tetragonal HZO (space group P-4m2), biaxial ε<sub>∥</sub> = -3%, (100) plane | DFT-r2SCAN | volume per atom 11 Å³ per atom
Ti2NbVO8 (space group Cmm2), at 12 GPa | DFT-PBEsol | a-axis lattice constant 6.420 Å | b-axis lattice constant 6.441 Å | lattice constant c 5.851 Å | mass density 5.046 g/cc | average nearest-neighbor distance 1.926 Å | shortest bond length from Nb to its first coordination sphere 1.952 Å
trigonal AlGa<sub>2</sub>N<sub>3</sub> (space group P3m1) | HSE06@PBE | computed energy gap 3.4 eV; vs measured: AlGa2N3 (alloy, P63mc): band gap 4.09 eV (film, photoluminescence peak)
tetragonal AuO<sub>2</sub>Sc (space group P4/mmm) | DFT-r2SCAN | density of states within about 0.2 eV of the Fermi energy 0.471 states/eV per atom | Fermi velocity averaged over the Fermi surface 2.557 10⁵ m/s
Al3PAsSb (space group Imm2) | PET-OMAD-S+D3(BJ) (machine-learned potential) | formation energy -0.3 eV atom⁻¹
trigonal GaIn<sub>3</sub>Se<sub>3</sub>Te (space group P3m1) | HSE06@PBE | computed energy gap 0.8 eV
rhombohedral AlFeLa<sub>2</sub>O<sub>6</sub> (space group R-3), biaxial ε<sub>∥</sub> = -0.75%, (0001) plane | CHGNet 0.3.0 (machine-learned potential) (remark: not the ground state) | strain-induced change in total energy 1.344 meV per atom | mean in-plane normal stress in the tension-positive convention -2.391 GPa
L10 FePd (space group P4/mmm) | DFT (LDA) | mass density 10.57 g/cc | average nearest-neighbor distance 2.618 Å | a-axis lattice constant 2.631 Å | lattice constant c 3.683 Å | mean distance between the palladium site and the 14 closest atoms 2.774 Å; vs measured: a = 2.73, c = 3.73 Å (L1_0, small primitive tetragonal cell)
trigonal Al<sub>2</sub>B<sub>2</sub>N<sub>3</sub>Sb (space group P3m1), at 20 GPa | DFT-PBEsol | density of states within about 0.2 eV of the Fermi energy 0.143 states/eV per atom
tetragonal AsIn<sub>3</sub>P<sub>2</sub> (space group I-4m2) | MS2 | computed energy gap 0.8 eV
3R-MoSSe (space group R3m), +1% strain applied along the [11-20] axis | PBE+D3(BJ) | static relative permittivity 14
orthorhombic N<sub>2</sub>TaW (space group Pmm2), biaxial ε<sub>∥</sub> = +3%, (010) plane | PET-OMat-S (machine-learned potential) | strain-induced change in total energy 38.74 meV per atom | mean in-plane normal stress in the tension-positive convention 18.28 GPa
trigonal Ga<sub>2</sub>In<sub>2</sub>SSe<sub>3</sub> (space group P3m1), biaxially strained by -3% in the (0001) plane, cell otherwise fixed | optB88-vdW | computed minimum direct band gap 0.938 eV
orthorhombic HgSTe<sub>4</sub> (space group Pmmn), at 6 GPa | DFT-PBE (remark: doubtful) | density of states within about 0.4 eV of the Fermi energy 0.442 states/eV per atom
PbSi7C8 (space group P3m1) | B3LYP | computed energy gap 1.4 eV
O<sub>4</sub>TiV, 2D form, in-plane uniaxial ε = +0.75%, ⊥ shortest lattice translation | DFT-PBEsol | density of states within about 0.2 eV of the Fermi energy 0.544 states/eV per atom | DOS spin polarization near E<sub>F</sub> 99.79 % | largest atomic spin magnetic moment 0.936 Bohr magnetons | strain-induced change in total energy 0.517 meV per atom | σ<sub>2D</sub> (uniaxial, tensile positive) 1.061 N/m
Sb2Sr2CaCu2O8 (space group I4/mmm) | PBE+D3(BJ) | a-axis lattice constant 3.710 Å | lattice constant c 30.76 Å | mass density 5.601 g/cc | average nearest-neighbor distance 2.117 Å
monoclinic AlCu<sub>2</sub>InO<sub>4</sub> (space group P2/m), biaxial ε<sub>∥</sub> = -2.4%, (001) plane | r²SCAN+rVV10 | hole conductivity effective mass (directional harmonic mean) 1.125 m_e
PtGe4 (space group P4/nbm) | MACE-MPA-0 (machine-learned potential) | volume per atom 19 Å³ per atom
wurtzite AlAs (space group P63mc) | PBE+D2 | computed minimum direct band gap 1.801 eV; vs measured: AlAs (F-43m): smallest direct gap 2.9 eV (300 K)
Pb2ZrTaO6 (space group Fm-3m) | DFT-PBEsol | computed energy gap 0.0 eV
monoclinic AlGaInSb<sub>3</sub> (space group Cc) | PET-OMat-S (machine-learned potential) | volume per atom 32 Å³ per atom
HfS<sub>2</sub>SnTe<sub>2</sub>, 2D form | DFT-PBE (remark: doubtful) | work function φ 5.3 eV
dhcp Pd (space group P63/mmc) | DFT-PBEsol | volume per atom 15 Å³ per atom; vs measured: Pd (Fm-3m): volume 14.71 Å³/atom (diffraction)